Formula & System & Functional & Theoretical smallest valence-to-conduction band gap at the same k-point [eV] & observed \\
\hline
chalcopyrite zinc germanium diarsenide & -3% [100] uniaxial strain & evGW0@r2SCAN & 1.125 & unstrained ZnGeAs2 (I-42d): band gap = 1.15 eV \\